Mo1 Se3 Te5 W3 (space group Cm), P dopant on a Se site (site 3 of 3), 1 in 6 / rVV10 / computed widest gap near the Fermi level: 0.208 eV / computed gap between filled and empty levels: 0.000 eV
Li1 Na1 O2 Zn1 (space group P3m1), Al dopant on a Zn site, 1 in 9 / r²SCAN / computed widest gap near the Fermi level: 2.281 eV / computed gap between filled and empty levels: 0.000 eV
disodium peroxide (space group Cmce) / DD-PBE0 / computed widest gap near the Fermi level: 7.184 eV / computed gap between filled and empty levels: 7.184 eV
cuprous aluminum tetrabromide (space group P$\bar{4}$2c), Sn dopant on an Al site, 1 in 4 / SCAN0 / computed widest gap near the Fermi level: 2.877 eV / computed gap between filled and empty levels: 0.000 eV; vs expt.: undoped CuAlBr4 (P-42c): optical gap 4.39 eV (powder, diffuse reflectance onset)
S10 Ti2 Zr3 (space group P$\bar{1}$), N dopant on a S site (site 3 of 5), 1 in 20 / rVV10 / computed widest gap near the Fermi level: 0.346 eV / computed gap between filled and empty levels: 0.000 eV
K1 La1 Na1 Nb1 O5 (space group P4/nmm), Sn dopant on a Nb site, 1 in 4 / HSE06 / computed widest gap near the Fermi level: 4.184 eV / computed gap between filled and empty levels: 0.751 eV / net spin moment of the cell: 1 μB / largest spin moment on one atom: 0.237 μB
O3 Ru1 Ti1 (space group P2$_{1}$/m) / HSE12 / computed widest gap near the Fermi level: 2.429 eV / computed gap between filled and empty levels: 2.429 eV
Cs2 I4 Te1 (space group I4/mmm) / DD-r2SCANH / computed widest gap near the Fermi level: 3.481 eV / computed gap between filled and empty levels: 3.481 eV
Li1 P1 Sr1 (space group P4/nmm) / MS-PBEl / computed widest gap near the Fermi level: 1.278 eV / computed gap between filled and empty levels: 1.278 eV
alpha-SrGeP$_{2}$O$_{8}$, As dopant on a P site, 1 in 8 / DD-RSH-CAM / computed widest gap near the Fermi level: 8.944 eV / computed gap between filled and empty levels: 8.944 eV
Ge1 Si3 Sn1 (space group R$\bar{3}$m), Sb dopant on a Sn site, 1 in 6 / HSE06 / computed widest gap near the Fermi level: 0.437 eV / computed gap between filled and empty levels: 0.000 eV
C6 Cs2 Fe1 Mg1 N6 (space group Fm$\bar{3}$m), B dopant on a C site, 1 in 12 / GW (G₀W₀@r2SCAN) / computed widest gap near the Fermi level: 2.939 eV / computed gap between filled and empty levels: 2.021 eV
Ag6 O8 S1 Si1 (space group I4$_{1}$/amd), Nb dopant on an Ag site (5-fold site), 1 in 12 / HSE06 (remark: doubtful: the moment doesn't fit the electron count, so bands are partly filled on this k-mesh) / computed widest gap near the Fermi level: 0.240 eV / computed gap between filled and empty levels: 0.000 eV / net spin moment of the cell: 0.750 μB / largest spin moment on one atom: 0.424 μB
Al2 Ga1 In1 P4 (space group Pmm2), neutral antisite In on the Ga sublattice, 64-atom cell / evGW@r2SCAN / computed widest gap near the Fermi level: 2.127 eV / computed gap between filled and empty levels: 2.127 eV
GaSF, I substituting for S in a sheet, 1 in 12 / HSE06 / computed widest gap near the Fermi level: 4.041 eV / largest spin moment on one atom: 0.023 μB
Ca1 Lu2 O4 (space group Fd$\bar{3}$m), neutral antisite Ca on the Lu sublattice, 28-atom cell / HSE06 / computed widest gap near the Fermi level: 5.065 eV / computed gap between filled and empty levels: 0.000 eV / net spin moment of the cell: 1 μB / largest spin moment on one atom: 0.146 μB